Computed values

According to rev-vdW-DF2, rhombohedral trinickel disulphide (+1.5% equibiaxial strain in (0001)) has a calculated bandgap of 0.0 eV. Experimentally, unstrained Ni3S2 (R32) has a band gap of 0 eV (a metal, no gap).
According to r2SCAN+rVV10, CuAu-ordered AISe (P-4m2, #115) has a volume per atom of 28 Å³/atom. In the lab, AgInSe2 (I-42d) shows a volume of 27.27 Å³/atom (diffraction).
According to DFT-r2SCAN, L12 trinickel silicide has an average Fermi velocity of 1.724 10⁵ m/s.
At the DFT-r2SCAN level, zinc metasilicate (Ibam, #72) shows a calculated minimum direct energy gap of 4.042 eV.
At the DFT (LDA) level, orthorhombic nickel monogermanide shows a density of states within about 0.2 eV of the Fermi energy of 0.275 states/eV per atom.
At the revPBE level, O4 Si1 Sn1 (Pnc2, #30) shows a calculated bandgap of 2.5 eV.
At the DFT-PBE level, otavite (cadmium(II) carbonate) (R-3c, #167) (-1.2% equibiaxial strain in (10-10)) (remark: without LO-TO splitting) shows an ω_max(Γ) of 1362 cm^-1. In the lab, unstrained CdCO3 (R-3c) shows a highest zone-centre phonon of 1393 cm⁻¹ (powder, Raman at ambient conditions).
According to DFT-PBEsol, Pd1 Pt3 Sn4 Ti4 (P-43m, #215) has a density ρ of 9.699 g cm⁻³, an average distance from each atom to its closest neighbor of 2.646 Å, a cell parameter a of 6.149 Å and an average nearest-neighbor distance at the 4-coordinate Sn site of 2.663 Å.
According to DFT-PBEsol, La5 Sn3 (P63/mcm, #193) has a density ρ of 6.651 g cm⁻³, an average distance from each atom to its closest neighbor of 3.267 Å, a cell parameter a of 9.433 Å, a lattice constant c of 6.809 Å and an average nearest-neighbor distance at the 11-coordinate Sn site of 3.513 Å.
According to DFT (LDA), Ge1 O4 Zr1 (Cmmm, #65) (remark: without LO-TO splitting) has an ω_max(Γ) of 806 cm^-1. Experiment gives Ge1 O4 Zr1 (I41/a) a highest zone-centre phonon of 802 cm⁻¹ (powder, Raman spectroscopy).
At the LAK level, Ir1 Ru3 (Cmmm, #65) (under 4 GPa) shows a calculated bandgap of 0.0 eV.
At the DFT-PBE level, Co1 Mn1 O6 Y2 (P-6m2, #187) shows a formation energy from the elements of -2.4 eV per atom.
According to MEAM (force field), face-centered cubic platinum (-0.8% equibiaxial strain in (001)) has a volume per atom of 15 Å³/atom. Experimentally, unstrained Pt (Fm-3m) has a volume of 15.08 Å³/atom (diffraction).
At the DFT-r2SCAN level, Cu2 H1 I1 O1 (Pnma, #62) (under 16 GPa) shows a volume per atom of 12 Å³/atom.
At the GFN1-xTB (tight binding) level, Mo3 Se8 W1 (P-6m2, #187) (uniaxial strain ∥ [1-100]: -1%) shows a volume per atom of 20 Å³/atom.
At the DFT-r2SCAN level, InScAl2S6 (Cm) shows a formation energy from the elements of -1.3 eV per atom.
According to PET-OMAD-S (machine-learned potential), HfTi2Mo3N6 (P3m1) (-0.8% biaxial strain in the (0001) plane) has a volume per atom of 10 Å³/atom.
At the DFT-r2SCAN level, Cs1 Nb1 Se3 (Pm-3m, #221) shows a volume per atom of 27 Å³/atom.
At the DFT-PBEsol level, MoFeIr2B2 (Pmn21) shows a cell parameter a of 3.335 Å, a b-axis lattice constant of 6.090 Å, a lattice constant c of 6.658 Å, a density ρ of 13.70 g cm⁻³, an average distance from each atom to its closest neighbor of 2.235 Å and a shortest Ir–neighbor distance in the first coordination shell of 2.129 Å.
According to DFT-PBEsol, O6 Sr2 Ti1 Zr1 (Pmm2, #25) (remark: doubtful: it includes the strain energy of another functional's geometry) has a formation energy from the elements of -3.3 eV per atom.
According to DFT (LDA), Ge5 N8 Si1 (F-43m, #216) (uniaxial strain ∥ [001]: +1.5%) has an average electron effective mass of 0.37 mₑ.
According to DFT-PBE, Al9 As5 Fe1 Mg3 (P-62m, #189) has a formation energy from the elements of -0.2 eV per atom.
At the DFT (LDA) level, paraelectric lithium metaniobate (R-3c, #167) (under 6 GPa) shows a calculated minimum direct energy gap of 2.676 eV. Experiment gives LiNbO3 (R3c) at ambient pressure a smallest direct gap of 4.0 eV (single crystal, 298 K, direct transition).
According to DFT-PBEsol, C3 Ti4 (R-3m, #166) has a cell parameter a of 3.517 Å, a lattice constant c of 24.22 Å, a density ρ of 4.367 g cm⁻³, an average distance from each atom to its closest neighbor of 2.064 Å, a shortest C–neighbor distance in the first coordination shell of 2.032 Å and a first-shell C bond distance (max.) of 2.219 Å.